Computed values

crystal; space group; system; method; remark; result; experimental value
amorphous HfO₂ with 6.7 OH/nm²; -; "reaction Hf(NEtMe)4 → HfC12H32N4(H)* (in which the surface's O-H bond parts, with what it took from the surface in brackets; Hf(NEtMe)4 = tetrakis(ethylmethylamido)hafnium) at a full inhibitor layer of aniline (bound by aniline + OH* → C6H6N* + H2O; 4.2 per nm²), 1.19 nm² cell, gas at 10 Pa"; transition-state theory on ωB97M-V//r²SCAN+rVV10; "not checked against measurements; a surface atom is drawn up, over an unknown barrier; an unconfirmed saddle; crowded by its periodic images; one patch of a glass that a learned potential made; with estimated vibrations"; log k (base 10, k in s⁻¹) for the surface reaction from the adsorbed state at 250 °C -10.9; -
(101) surface of α-cristobalite SiO₂ with a single-silanol density of 4.9 nm⁻²; -; "O atom (in Cl3H2Hf2O3; bonded to 2 Hf) of the adsorbed product of the step Hf-O-H* + HfCl4 → Hf-O-HfCl3* + HCl (earlier: HfCl4 binds at O-H and loses Cl as HCl, then H2O replaces the grafted group's Cl with OH, releasing HCl (three times)), coverage 0.61 per nm²"; r²SCAN on r²SCAN+rVV10 geometries; the product may have lower forms; "ground-state QTAIM charge of O -1.21 e; net Bader charge of the core-ionized oxygen atom, core-hole charge included -0.72 e; screening electrons gained by the adsorbate with the core hole (Bader count, which overstates charge transfer) 0.14"; -
clean Mo(110) single-crystal surface; -; ordered monolayer of the thiol C11H24OS (R-SH → RS* + ½ H2, R = 11-hydroxyundecyl), 3.58 molecules per nm², 1 per cell; optB88-vdW on rev-vdW-DF2 geometries; "this kind of calculation missed its lab check; such changes were mostly too negative; noisy by about 0.05 eV"; work function difference (coated minus uncoated) -1.34 eV; -
tetragonal As1 Si1 Ta1; #129; -; r2SCAN; -; "lattice parameter along the a axis 3.502 Å; lattice constant c 7.869 Å"; a = 3.499, c = 7.857 Å (diffraction)
HCl/AlN(10-10) adsorption system with a bare substrate; -; coverage 1.08 per nm², reacted: split into Cl (on Al) and H (on N), 1 Cl-H bond opened; rev-vdW-DF2//r²SCAN+rVV10; not checked against measurements; E_ads for reactive adsorption from the gas phase (negative if exothermic) -3.24 eV; -
clean (110) facet of W; -; reaction MoOCl4 → MoOCl3* + Cl*, 1.13 nm² cell, gas at 10 Pa; transition-state theory on rev-vdW-DF2//r²SCAN+rVV10; "this method missed its lab check on sticking probabilities; an upper limit; no saddle was found"; lg of the reactive collision probability at the surface at 250 °C 0.0; -
decomposition of surface-bound CHC to C2* and H* on Ru/Si-terminated CsCl-type RuSi (110); -; -; r²SCAN+rVV10//rev-vdW-DF2; not checked against measurements; reaction energy for separately adsorbed reactants and products 0.96 eV; -
chlorine incorporated in place of oxygen in an amorphous In-Ga-O network (In-to-Ga ratio of 1 to 1); -; at an O site originally bonded to Ga at 1.84 Å, Ga at 1.84 Å, In at 2.18 Å; HSE06; "a learned potential made the glass; not checked against measurements; one site in one model; the ion has left its site, so it's more like an interstitial near a neutral vacancy"; (1+/1-) CTL below the CBM -0.66 eV; -
CH3CH(CH3)OH adsorbed on Si-terminated C49-TiSi2(021) (axes a < c < b); -; -; rev-vdW-DF2; -; "smallest bond length between O of the adsorbate and Si of the surface 2.04 Å; carbon–carbon bond length in the adsorbate 1.51 Å; C–O bond distance in the adsorbate 1.49 Å"; -
amorphous Ga-Zn mixed oxide with a molar Ga-to-Zn ratio of 1:2; -; "O atom (bonded to 1 Ga and 3 Zn; 3.16 Å from the defect) at interstitial H (charge -1; as H on metal; nearest metals Zn at 1.6 Å, Zn at 1.8 Å, Zn at 2.8 Å, Zn at 3.2 Å and Ga at 3.3 Å)"; r2SCAN; "such values missed their lab check; a learned potential made the glass; usually not the lowest form at this charge; includes a lasting rearrangement of the glass"; "¹⁷O quadrupole coupling C_Q (eQV_zz/h) 1.67 MHz; ηQ 0.16"; -
O interstitial near the amorphous Al₂O₃/amorphous InGaZn₄O₇ interface; -; 0.6 Å into the amorphous InGaZn4O7 from interface 2, bonded to 1 In + 1 O + 1 Zn at charge 0, bonded to 1 Al + 2 In + 1 Zn at charge -2, Fermi level at the VBM of amorphous InGaZn4O7, against O2 molecules; HSE06; "one site in one model; not checked against measurements"; E^f (q = 0) 0.67 eV; -
amorphous InGaZnO4; -; "O atom (bonded to 1 Ga and 2 Zn; 3.56 Å from the defect) at interstitial H (charge -1; as a hydroxyl; nearest metals Zn at 2.6 Å, Zn at 2.7 Å, In at 2.7 Å, In at 2.9 Å and Zn at 3.4 Å)"; LAK on r²SCAN geometries; "such values missed their lab check; a learned potential made the glass; it may ionize in a larger cell; metals trap two of the electrons, and in HSE06 such forms are almost never as stable as charge +1"; ¹⁷O quadrupole coupling C_Q (eQV_zz/h) -3.10 MHz; -